DFT results

compound; space group; system; method; remark; result; measured
α-GeSe; Pnma; sheet, 3 layers; rev-vdW-DF2; doubtful; cleaving energy 0.5 J/m2; -
CdSiN2; R3m, #160; (11-20) facet, 7.8 Å film; GGA-PBEsol; -; "average nearest-neighbor distance ⟨dNN⟩ 1.819 Å; extent of the slab's atomic coordinates along the surface normal 7.271 Å; min. internuclear distance 1.642 Å"; -
Ta2PdS6; -; isolated sheet; r2SCAN meta-GGA; doubtful; density of states within about 0.4 eV of the Fermi energy 0.098 states/eV per atom; -
GeSn2SiO8; P3, #143; -; PBE+D3; doubtful: it includes the strain energy of another functional's geometry; enthalpy of formation -1.7 eV per atom; -
GeSi6; Cm; neutral Si vacancy (site 1 of 12), 42-atom cell, Si-rich; DFT-LDA; doubtful: it includes the strain energy of another functional's geometry; E_f 2.8 eV; -
NiCo2Fe; P4/mmm, #123; (110) facet, 5.2 Å film; GGA-PBEsol; -; "density of states within about 0.2 eV of the Fermi energy 1.380 states/eV per atom; near-EF spin polarization -76.59 %; max. atomic spin moment ms 2.856 Bohr magnetons"; -
GaIn4Sb5; I-4m2, #119; (100) facet, 4.6 Å film; optB88-vdW; -; electron affinity χ 4.2 eV; -
Cu3Mg; R-3m, #166; (11-20) facet, 6.8 Å film; GGA-PBEsol; -; "average nearest-neighbor distance ⟨dNN⟩ 2.477 Å; extent of the slab's atomic coordinates along the surface normal 6.429 Å; min. internuclear distance 2.386 Å"; -
Mo2WNb2; C2/m, #12; (110) facet, 12.7 Å film; PET-MAD-S 1.6 (machine-learned potential); -; surface energy γ 3.0 J/m2; -
Mo4SSe7; P3m1, #156; v_{Mo}⁰ (site 4 of 4), 36-atom cell; r2SCAN+D3(BJ); -; "average outward displacement of the defect's nearest neighbors 0.086 Å; maximum atomic displacement in the host lattice 0.237 Å"; -
Ge2SSe; -; neutral Ge-on-Se antisite in a sheet, 32-atom cell, from the pure elements; GGA-PBEsol; -; E_f 2.1 eV; -
silicon-I; -; (001) facet, 6.8 Å film, hydrogen-capped; PET-OMat-S (machine-learned potential); -; surface energy γ relative to the bulk crystal and gas-phase H2 0.381 J/m2; -
AuHO2; Pmn2_1, #31; isolated sheet, 2 layers; rVV10; -; "z_max − z_min of the atomic positions 4.585 Å; mean interlayer distance 3.374 Å"; -
PtTe; P6_3/mmc, #194; (10-10) facet, 7.3 Å film; GGA-PBE; -; calculated bandgap 0.0 eV; bulk PtTe (R-3m): band gap 0 eV (a metal, no gap)
SnGe3S4; -; isolated sheet; GGA-PBE; -; mixing energy relative to isostructural GeS and SnS sheets 4.983 meV atom⁻¹; -
SnGe2Si7C2; Cm, #8; -; r2SCAN meta-GGA; -; "ρ 3.793 g/cc; average nearest-neighbor distance ⟨dNN⟩ 2.120 Å; cell length a 16.09 Å; b lattice parameter 3.611 Å; c-axis lattice parameter 7.514 Å; lattice angle β of the conventional cell 103.6 degrees"; -